First-principles data

Compound; Space group; System; Theory; Remark; Result; lab value
As2 P2 Zn4 Zr1; P4/mmm, No. 123; -; PBE; -; electronic DOS in a window of about ±0.2 eV centered on the Fermi energy 0.173 states/eV per atom; -
V1 Zr1; Cmmm, No. 65; -; PBE; not the ground state; "electronic DOS in a window of about ±0.2 eV centered on the Fermi energy 1.722 states/eV per atom; average vF 3.345 10⁵ m/s; spin polarisation in the vicinity of the Fermi level -9.84 %; maximum local spin moment 0.808 μB"; -
RuWO5; Amm2; -; PBEsol; -; electronic DOS in a window of about ±0.2 eV centered on the Fermi energy 0.246 states/eV per atom; -
ScNbH2; Pmmm; -; r²SCAN; -; electronic DOS in a window of about ±0.2 eV centered on the Fermi energy 0.384 states/eV per atom; -
In4 N1 Sb3; Cm, No. 8; -; PBEsol; -; electronic DOS in a window of about ±0.2 eV centered on the Fermi energy 0.205 states/eV per atom; -
1T-TiTe₂; P3̄m1, No. 164; uniaxial strain ε = +2.4% along [11̄00]; PBE+D3(BJ); -; "electronic DOS in a window of about ±0.2 eV centered on the Fermi energy 0.476 states/eV per atom; average vF 4.383 10⁵ m/s; energy difference ΔE with respect to the unstrained lattice 3.261 meV atom⁻¹; axial stress under uniaxial loading (tensile positive) 1.741 GPa"; -
O3 Ru1 Sr1; I4/mcm, No. 140; uniaxial strain ε = +2.4% along [100]; WC; -; "electronic DOS in a window of about ±0.2 eV centered on the Fermi energy 0.506 states/eV per atom; spin polarisation in the vicinity of the Fermi level -24.25 %; maximum local spin moment 1.137 μB"; unstrained O3 Ru1 Sr1 (Pnma): ordered moment 1.4 μB (for Ru, neutron powder diffraction)
ordered K₀.₅Na₁.₅Ga₃; I4mm, No. 107; +3% (001) biaxial strain; LDA; doubtful: the k-mesh, or the interpolation on it, may be too coarse; electronic DOS in a window of about ±0.2 eV centered on the Fermi energy 0.080 states/eV per atom; -
Ca1 Cl1 Mo1 S2; I4̄m2, No. 119; uniaxial strain ε = +1.5% along [100]; LDA; -; "electronic DOS in a window of about ±0.2 eV centered on the Fermi energy 0.582 states/eV per atom; axial stress under uniaxial loading (tensile positive) 1.066 GPa"; -
L10 NiFe; -; +0.5% (001) biaxial strain; PBE; -; "electronic DOS in a window of about ±0.2 eV centered on the Fermi energy 0.640 states/eV per atom; average vF 4.498 10⁵ m/s; spin polarisation in the vicinity of the Fermi level -48.29 %; maximum local spin moment 2.656 μB; energy difference ΔE with respect to the unstrained lattice 0.478 meV atom⁻¹; mean in-plane stress σ∥ (positive = tensile) 1.476 GPa"; unstrained Fe0.5Ni0.5 (alloy, Fm-3m): ordered moment 2.6 μB (for Fe, neutron diffraction and magnetometry)
N5 Nb1 Ti4; R3̄m, No. 166; uniaxial strain ε = -0.8% along [0001]; r²SCAN; -; "electronic DOS in a window of about ±0.2 eV centered on the Fermi energy 0.432 states/eV per atom; energy difference ΔE with respect to the unstrained lattice 0.827 meV atom⁻¹; axial stress under uniaxial loading (tensile positive) -3.081 GPa"; -
NbS2; -; sheet; r²SCAN; -; "electronic DOS in a window of about ±0.2 eV centered on the Fermi energy 0.889 states/eV per atom; average in-plane Young's modulus of the sheet 93.19 N/m"; -
β′-AgZn; -; -2% (001) biaxial strain; PBEsol; -; "electronic DOS in a window of about ±0.2 eV centered on the Fermi energy 0.243 states/eV per atom; average vF 14.13 10⁵ m/s"; -
As1 Ga1 Mo1; I4mm, No. 107; +1.6% (110) biaxial strain; r²SCAN; -; "electronic DOS in a window of about ±0.2 eV centered on the Fermi energy 0.178 states/eV per atom; average vF 3.704 10⁵ m/s"; -
Fe5 Ni4 Pt1; P4/mmm, No. 123; -; PBEsol; -; "electronic DOS in a window of about ±0.2 eV centered on the Fermi energy 0.652 states/eV per atom; spin polarisation in the vicinity of the Fermi level -44.33 %; maximum local spin moment 2.639 μB"; -
Gd1 Ru2 Si2; I4/mmm, No. 139; -; LDA; -; "electronic DOS in a window of about ±0.2 eV centered on the Fermi energy 0.555 states/eV per atom; spin polarisation in the vicinity of the Fermi level -12.59 %; maximum local spin moment 6.929 μB"; ordered moment 6.98 μB (for Gd, at 5 K, by neutron diffraction, on a powder)
As3 Co1 Hf3 Ru2; Amm2, No. 38; +0.75% (001) biaxial strain; PBE; -; "electronic DOS in a window of about ±0.2 eV centered on the Fermi energy 0.500 states/eV per atom; energy difference ΔE with respect to the unstrained lattice 1.529 meV atom⁻¹; mean in-plane stress σ∥ (positive = tensile) 2.322 GPa"; -
Fe4 V1; Fmmm, No. 69; -; LDA; -; "electronic DOS in a window of about ±0.2 eV centered on the Fermi energy 0.763 states/eV per atom; spin polarisation in the vicinity of the Fermi level 29.18 %; maximum local spin moment 2.399 μB"; -
Al1 Co3; P3̄m1, No. 164; -; r²SCAN; not the ground state; "electronic DOS in a window of about ±0.2 eV centered on the Fermi energy 0.576 states/eV per atom; average vF 3.604 10⁵ m/s; spin polarisation in the vicinity of the Fermi level -49.30 %; maximum local spin moment 1.998 μB"; -
L12 Fe₃Pt; Pm3̄m, No. 221; -2.4% (001) biaxial strain; r²SCAN; -; "electronic DOS in a window of about ±0.2 eV centered on the Fermi energy 0.781 states/eV per atom; average vF 3.566 10⁵ m/s; spin polarisation in the vicinity of the Fermi level -71.02 %; maximum local spin moment 3.036 μB"; unstrained Fe3Pt (ordered fcc, Pm-3m): ordered moment 2.7 μB (for Fe)
C2 Cr4 Si1 Zn1; P6̄m2, No. 187; +0.8% (0001) biaxial strain; PBEsol; -; "electronic DOS in a window of about ±0.2 eV centered on the Fermi energy 0.705 states/eV per atom; energy difference ΔE with respect to the unstrained lattice 1.151 meV atom⁻¹; mean in-plane stress σ∥ (positive = tensile) 2.767 GPa"; -
MoNi; P4/mmm; -; r²SCAN; -; "electronic DOS in a window of about ±0.2 eV centered on the Fermi energy 1.005 states/eV per atom; average vF 4.044 10⁵ m/s"; -
Fe1 N1; Fm3̄m, No. 225; -; r²SCAN; not the ground state; "electronic DOS in a window of about ±0.2 eV centered on the Fermi energy 0.711 states/eV per atom; average vF 5.133 10⁵ m/s; spin polarisation in the vicinity of the Fermi level -32.77 %"; -
Mo2 N1; P3̄1m, No. 162; -; PBE; -; electronic DOS in a window of about ±0.2 eV centered on the Fermi energy 0.620 states/eV per atom; -